First-principles data

When TaWS3Se (P3m1) (+0.5% biaxial strain in the (0001) plane) is calculated with PBE+D3(BJ), the unit-cell parameter a is 3.276 Å, the length of lattice vector c is 12.16 Å, the crystal density is 7.932 g cm⁻³, the mean NN distance is 2.461 Å, the smallest first-neighbour distance of selenium is 2.544 Å and the d_max from Se to its first coordination shell is 2.544 Å.
When W3MoSe8 (#25) (uniaxial strain ∥ [010]: +3%) is calculated with GFN1-xTB (tight binding) (remark: doubtful), the direction-averaged hole mass mh (harmonic mean) is 1.203 m₀.
We ran HSE06@PBE on a freestanding sheet of Sb2S3 (antimony(III) sulfide) and found that its calculated minimum direct energy gap is 2.165 eV.
We ran GGA-PBEsol on MnCoNi2 (#47) (uniaxial strain ∥ [100]: -3%) and found that its d_max from Co to its first coordination shell is 2.464 Å and its ⟨ε⊥⟩ is 0.702 %.
We ran GGA-PBE on NiAg (#123) and found that its C33 is 153.9 GPa, its C44 is 71.28 GPa, its max. atomic spin moment ms is 0.319 μ_B, its VRH Poisson's ratio is 0.348, its speed of sound (longitudinal, polycrystalline) is 4.436 km/s and its polycrystalline shear wave velocity is 2.140 km/s.
When HgZn7SeTe7 (#6) ([001] axis strained by +2%, remaining dimensions unchanged) is calculated with GGA-PBEsol, the calculated band gap is 0.3 eV.
When Sn4S5Se2Te (Cm) is calculated with GGA-PBEsol (remark: doubtful), the average DOS within approximately ±0.4 eV of the Fermi level is 0.132 states/eV per atom.
We ran PBE+D3(BJ) on MgAg2Cd (Fm-3m) and found that its calculated band gap is 0.0 eV.
We ran DFT-LDA on CaGa2 (#141) and found that its mean atomic volume is 21 Å³/atom.
We ran GGA-PBEsol on EuH2 (Pnma) (-1.5% biaxial strain in the (001) plane) and found that its unit-cell parameter a is 5.843 Å, its lattice parameter b is 3.573 Å, its length of lattice vector c is 6.971 Å, its crystal density is 7.027 g cm⁻³, its mean NN distance is 2.344 Å and its smallest first-neighbour distance of hydrogen is 2.283 Å. When EuH2 (Pnma) is measured, a = 6.261, b = 3.81, c = 7.224 Å (powder X-ray diffraction, on the paper's own axes).
We ran GGA-PBE on PdAg2Cu3Sn2 (#6) and found that its unit-cell parameter a is 5.061 Å, its lattice parameter b is 4.590 Å, its length of lattice vector c is 5.693 Å, its crystal density is 9.420 g cm⁻³, its mean NN distance is 2.771 Å and its conventional unit cell angle β is 91.03 degrees.
We ran MACE-MPA-0 (machine-learned potential) on MnFeCo6 (P4/mmm) and found that its softest optical mode frequency at q = 0 (negative if unstable) is 131.4 cm-1.